DFT results

When a Lu substitutional on Bi (Lu_Bi) in tetradymite-type Bi2Se2Te (7.14% Lu) is calculated with HISS+SOC (remark: doubtful: the result may have an error that comes from the set-up or the analysis), the calculated widest gap in the density of states around E_F is 0.751 eV. Experimentally, undoped Bi2Se2Te (alloy, R-3m) has a band gap of 0.25 eV (ARPES at 10-80 K). We ran r2SCAN meta-GGA on a neutral Sn vacancy in K2NbSnO6 (space group Fm-3m) (40-atom cell) and found that its N(E) within ~0.4 eV of E_F is 0.316 states/eV per atom. We ran GGA-PBEsol on tetragonal AgInS2 and found that its Voigt–Reuss–Hill shear modulus is 16.28 GPa, its Young's modulus (Voigt–Reuss–Hill average) is 44.97 GPa, its elastic modulus C11 is 75.54 GPa, its elastic modulus C12 is 57.24 GPa, its elastic modulus C13 is 56.81 GPa and its elastic modulus C33 is 75.18 GPa. We ran HSE06 hybrid DFT on a Se substitutional on S (Se_S) in MgSO4 (space group I-4) (1 in 4) and found that its calculated widest gap in the density of states around E_F is 6.710 eV and its calculated E_LUMO − E_HOMO is 6.710 eV. When Ba2CN2BrCl (space group P1) is calculated with HSE06 hybrid DFT (remark: doubtful), the m_h* (harmonic average over directions) is 7.104 m_e. We ran GGA-PBEsol on CsAg2Cl3 (space group Cmcm) and found that its volume is 29 Å³/atom. When As substituting for O in RuO2 (space group Pa-3) (1 in 16) is calculated with WC (remark: doubtful: it includes the strain energy of another functional's geometry), the substitutional energy is 4.9 eV. We ran HSE06 hybrid DFT on Cd substituting for Cu in CuSnSb (space group F-43m) (1 in 8) and found that its calculated E_LUMO − E_HOMO is 0.000 eV. We ran GGA-PBEsol on the (100) surface of SrAgAl2Si (space group Imm2) (8.4 Å film) and found that its work function φ is 3.8 eV. When a Mg substitutional on Mn (Mg_Mn) in Y2MnPt3Si4 (space group P-4m2) (1 in 4) is calculated with PBEsol+DMFT, the highest long-lived on-site d-electron moment in the paramagnetic (PM) phase is 3.116 Bohr magnetons and the maximum instantaneous local moment of a d shell is 3.361 Bohr magnetons. We ran vdW-DF3-opt2 on Ca2Sb2O7 (space group Fd-3m) and found that its calculated E_LUMO − E_HOMO is 0.024 eV. When a sheet of Sn2HfF8 (space group C2/m) (1 layer) is calculated with HISS, the calculated E_g^dir is 6.594 eV.